First-principles data

Hf2 Sb3 Te1 (Pnnm, No. 58) | r2SCAN+rVV10 | volume: 24.4 Å³/atom
Al1 Nd5 Te4 (I4/m, No. 87) | r2SCAN+rVV10 | volume: 31.6 Å³/atom
Sc2Mo (I4/mmm) | r2SCAN meta-GGA | volume: 21.0 Å³/atom
As2 Na2 O1 Ti2 (I4/mmm, No. 139) | r2SCAN meta-GGA | volume: 18.0 Å³/atom
Nd2Mn3Sb4S12 (P-1) | r2SCAN meta-GGA | volume: 22.4 Å³/atom [experiment: Nd2Mn3Sb4S12 (C2/m): volume 22.25 Å³/atom (293 K, diffraction)]
tin sesquioxide (R3̄, No. 148) | rev-vdW-DF2 | volume: 17.4 Å³/atom
zircon-type holmium chromate | HSE06 hybrid DFT | volume: 12.9 Å³/atom [experiment: volume 13.21 Å³/atom (diffraction)]
LiPt (P-6m2) | r2SCAN meta-GGA | volume: 13.7 Å³/atom [experiment: volume 13.62 Å³/atom (diffraction)]
hexagonal Y2O2S (P-3m1) | r2SCAN0 | volume: 16.3 Å³/atom
Ge1 O9 V3 (Cc, No. 9) | r2SCAN+U | volume: 14.6 Å³/atom
C2 Hf1 Nb2 (Immm, No. 71) | r2SCAN meta-GGA | volume: 13.9 Å³/atom
B2 C1 Th1 (R3̄m, No. 166) | r2SCAN meta-GGA | volume: 12.4 Å³/atom